First-principles data

| crystal | symmetry | expt. | functional | remark | result |
|---|---|---|---|---|---|
| Cr2GaC | P63/mmc | - | revPBE+D3 | - | volume per atom 11 Å3/atom |
| stannite copper cobalt tin sulfide | - | - | rev-vdW-DF2 | in its own antiferromagnetic order | net magnetization 0.0 Bohr magnetons per atom |
| trippkeite (copper(II) metaarsenite) | - | a = 8.57 Å (trippkeite, X-ray powder diffraction) | PBEsol | - | unit-cell parameter a 8.690 angstrom; length of lattice vector c 5.563 angstrom |
| LiSrAlF6 | P-31c | - | r²SCAN+D3 | - | volume per atom 13 Å3/atom |
| Ni2HfGa | Fm-3m | - | rVV10 | - | net magnetization 0.0 Bohr magnetons per atom |
| Na2In2GeSe6 | Cc, monoclinic | - | r²SCAN+D4 | - | heat of formation -0.8 eV per atom |
| zircon-type lutetium orthovanadate | - | highest zone-centre phonon 901 cm⁻¹ (Raman) | r²SCAN | without LO-TO splitting | highest Γ-point phonon frequency 922 cm⁻¹ |
| pyrite-type OsS2 | Pa-3 | formation enthalpy -34.9 kcal/mol, or -0.504 eV/atom (298 K) | PBE | - | heat of formation -0.4 eV per atom |
| GdScO3 | Pnma | - | LAK | - | heat of formation -3.8 eV per atom |
| Ni2TiIn | Fm-3m | a = 6.099 Å (Cu2MnAl type) | BLYP | - | unit-cell parameter a 6.218 angstrom |
| sodium triborate | P21/c, monoclinic | - | r²SCAN | - | unit-cell parameter a 8.921 angstrom; unit cell dimension b 11.084 angstrom; length of lattice vector c 12.066 angstrom; β angle 90.32 degrees |
| neodymium orthoferrite perovskite | - | a = 5.579 Å (polycrystal, 295 K, powder XRD, on the paper's own axes) | r²SCAN0 | - | unit-cell parameter a 5.577 angstrom; unit cell dimension b 7.738 angstrom; length of lattice vector c 5.432 angstrom |